Simulation summary

formula  symmetry  functional  theoretical electronic band gap [eV]  lab value
YPb$_{2}$RbCl$_{8}$  No. 10  HSE06 hybrid DFT  4.38  -
Na3Ag3CdBr8  R-3m  HSE06 hybrid DFT  3.57  -
VTiNaS$_{4}$  No. 8  HSE06 hybrid DFT  1.05  -
Ag$_{10}$Si$_{3}$S$_{11}$  No. 2  r2SCAN meta-GGA  1.39  -
ScAg$_{5}$F$_{8}$  No. 5  HSE06 hybrid DFT  2.80  -
IrNiAcO$_{6}$  No. 149  HSE06 hybrid DFT  1.71  -
Ge4Se3S  Pmn21  HSE06 hybrid DFT  1.17  GeS0.25Se0.75 (alloy, Pnma): band gap = 1.27 eV (nanostructure, diffuse reflectance)
CsRhS2  R-3m  HSE06 hybrid DFT  2.13  -
PuRb$_{2}$HCl$_{6}$  No. 2  HSE06 hybrid DFT  3.65  -
C6H7NO3S  Pca21  HSE06 hybrid DFT  5.52  -
YSeF  P4/nmm  HSE06 hybrid DFT  1.86  -
AmPbBa$_{2}$O$_{6}$  No. 2  HSE06 hybrid DFT  1.96  -
BaCoTe2O8  C2/m  HSE06 hybrid DFT  2.53  -
SnNa$_{2}$Si$_{2}$O$_{7}$  No. 2  HSE06 hybrid DFT  5.63  -
RaLuFe4O7  P1  HSE06 hybrid DFT  2.11  -
CsGaHP3O10  Pca21  HSE06 hybrid DFT  7.01  -